DFT results

r²SCAN+rVV10 gives zinc-blende CdTe (F-43m) a volume of 34.6 Å³/atom. As measured, it has a volume of 34.01 Å³/atom (diffraction).
r2SCAN predicts that Ba2CaTeO6 (Fm-3m) has a volume of 14.9 Å³/atom.
r²SCAN+rVV10 gives AgFe2AlTe4 (silver iron aluminum telluride) (I-42m) a volume of 28.9 Å³/atom.
HSE06 gives CaW2O6 (calcium tungsten oxide) (Pnma) a volume of 12.8 Å³/atom.